Compound, Symmetry, System, experimental value, Theory, Remark, Result
Sr4IrPt3Si4, I-42m, -, -, DFT-PBEsol, -, density of states within about 0.4 eV of the Fermi energy 0.499 states/eV per atom
tetragonal PtNi2CuAl4, P4mm, "Zn on the Al site (Zn_Al) (next to 6 Al and 8 Ni), 1 in 16", -, r2SCAN+SOC, -, density of states within about 0.4 eV of the Fermi energy 0.347 states/eV per atom
NbS, P-3m1, "V substituting for Nb, 1 in 18", -, DFT-r2SCAN, -, density of states within about 0.4 eV of the Fermi energy 0.629 states/eV per atom
Mg2CuPt11Ga2, Cm, close pair, -, DFT-r2SCAN, -, density of states within about 0.4 eV of the Fermi energy 0.617 states/eV per atom; pair association energy (negative favors association) -0.191 eV
Sr2Cu3InSn4, C222, "Ca substituting for Sr, 1 in 6", -, DFT-HSE06, -, density of states within about 0.4 eV of the Fermi energy 0.226 states/eV per atom
hexagonal MgAuIn, P-62m, "neutral In vacancy defect (Vac_In), 27-atom cell", -, DFT-r2SCAN, -, density of states within about 0.4 eV of the Fermi energy 0.307 states/eV per atom
Ti2HfNb2C5, R3m, "W substituting for Nb (site 2 of 2), 1 in 8", -, DFT-r2SCAN, -, density of states within about 0.4 eV of the Fermi energy 0.265 states/eV per atom
tetragonal AgCu4, I4/mmm, -, -, DFT-r2SCAN, -, density of states within about 0.4 eV of the Fermi energy 0.271 states/eV per atom
tetragonal Ta2CrB2, P4/mbm, "Mn on the Cr site (Mn_Cr), 1 in 6", -, DFT-PBEsol, -, density of states within about 0.4 eV of the Fermi energy 0.335 states/eV per atom
orthorhombic NbW3S6Se2, Imm2, -, -, r2SCAN+D3(BJ)-ATM+SOC, doubtful, density of states within about 0.4 eV of the Fermi energy 0.254 states/eV per atom
rhombohedral Sc4RhPdGa2, R-3m, -, -, HISS, -, density of states within about 0.4 eV of the Fermi energy 0.428 states/eV per atom
Pd7Au, Fm-3m, "Pt substituting for Pd (next to 2 Au and 10 Pd), 1 in 28", -, DFT (LDA), -, density of states within about 0.4 eV of the Fermi energy 1.570 states/eV per atom
tetragonal UNi2P2, I4/mmm, "neutral Ni vacancy defect (Vac_Ni), 25-atom cell", -, optPBE-vdW, -, density of states within about 0.4 eV of the Fermi energy 1.269 states/eV per atom; spin polarisation in the vicinity of the Fermi level 44.63 %; net magnetic moment of the simulation cell (spin only) 8.446 μB; maximum local spin moment 1.709 μB
monoclinic BaIrO3 (barium iridium trioxide), C2/c, "As on the O site (As_O) (site 5 of 5), 1 in 18", -, DFT-HSE06, -, density of states within about 0.4 eV of the Fermi energy 0.376 states/eV per atom
orthorhombic Mg2Ag5Cu, Pbam, "Zn on the Mg site (Zn_Mg), 1 in 8", -, optB86b-vdW, -, density of states within about 0.4 eV of the Fermi energy 0.288 states/eV per atom
cubic YIn15P16, Im-3m, -, -, MS0, -, density of states within about 0.4 eV of the Fermi energy 0.442 states/eV per atom
trigonal Hf3Ta2S3Se7, P3m1, "Cl on the Se site (Cl_Se) (site 4 of 7), 1 in 21", -, rVV10, -, density of states within about 0.4 eV of the Fermi energy 0.384 states/eV per atom
rhombohedral Mo3Si4C7, R3m, -, -, DFT-r2SCAN, -, density of states within about 0.4 eV of the Fermi energy 0.341 states/eV per atom
cubic MgZrCo2, Fm-3m, "neutral Mg on the Zr site (Mg_Zr), 32-atom cell", -, DFT-r2SCAN, -, density of states within about 0.4 eV of the Fermi energy 0.454 states/eV per atom
NiAs-type titanium(II) selenide, -, "Ge on the Ti site (Ge_Ti), 1 in 18", -, DFT-HSE06, -, density of states within about 0.4 eV of the Fermi energy 0.485 states/eV per atom
trigonal Y3Ag3Si2Ge, P31m, -, -, vdW-DF-C09, -, density of states within about 0.4 eV of the Fermi energy 0.197 states/eV per atom
cubic Ba2RuSnO6, Fm-3m, "neutral Ba vacancy defect (Vac_Ba), 30-atom cell", -, DFT-r2SCAN, -, density of states within about 0.4 eV of the Fermi energy 0.280 states/eV per atom; spin polarisation in the vicinity of the Fermi level -82.22 %; net magnetic moment of the simulation cell (spin only) 8.408 μB; maximum local spin moment 1.924 μB
monoclinic Ca3Pd2Au7, C2/m, -, -, r2SCAN+SOC, -, density of states within about 0.4 eV of the Fermi energy 0.363 states/eV per atom
orthorhombic YCo2Ge2, Cmme, "Pd on the Co site (Pd_Co) (5-fold site), 1 in 12", -, HISS, -, density of states within about 0.4 eV of the Fermi energy 0.389 states/eV per atom
tetragonal Ti2Co2Cu2GaAl, P-4m2, "neutral Ga on the Cu site (Ga_Cu), 32-atom cell", -, r2SCAN+SOC, -, density of states within about 0.4 eV of the Fermi energy 0.681 states/eV per atom
monoclinic La4BiAs2Se, P2/m, -, -, DFT-r2SCAN, -, density of states within about 0.4 eV of the Fermi energy 0.316 states/eV per atom
tetragonal Ni3Au2Zn3, P-4m2, -, -, SCAN, -, density of states within about 0.4 eV of the Fermi energy 0.566 states/eV per atom
InAu2Sb, P-6m2, "neutral In-on-Sb antisite, 32-atom cell", -, PBEsol+D3(BJ), -, density of states within about 0.4 eV of the Fermi energy 0.326 states/eV per atom
tetragonal LaTiAlGe2, I-4m2, "neutral Ti vacancy defect (Vac_Ti), 25-atom cell", -, DFT-HSE06, -, density of states within about 0.4 eV of the Fermi energy 0.466 states/eV per atom
tetragonal HfPd9Zn2, P4/mmm, "Au on the Pd site (Au_Pd) (site 3 of 4), 1 in 18", -, r2SCAN+rVV10, -, density of states within about 0.4 eV of the Fermi energy 0.695 states/eV per atom
orthorhombic FeB (iron monoboride), Cmcm, -, "FeB (Pnma): ordered moment 1.1 μB (for Fe, 4 K, magnetisation)", DFT-r2SCAN, -, density of states within about 0.4 eV of the Fermi energy 0.481 states/eV per atom; spin polarisation in the vicinity of the Fermi level -48.02 %; maximum local spin moment 2.038 μB
monoclinic TaSn2PtSe8, Pm, "neutral Se vacancy defect (Vac_Se) (site 2 of 8), 36-atom cell", -, HISS, "doubtful: the average over energy may be far from the value at the Fermi level itself, and can even change the other way", density of states within about 0.4 eV of the Fermi energy 0.131 states/eV per atom